Computed values

InAl$_5$Sb$_2$As$_4$ (Pmm2, No. 25)
functional: PBE0@PBE
theoretical E$_{gap}$: 1.9 eV

monoclinic ZrO$_2$ (P2$_1$/c, No. 14)
functional: WC
theoretical E$_{gap}$: 3.6 eV
experiment: band gap 5.5 eV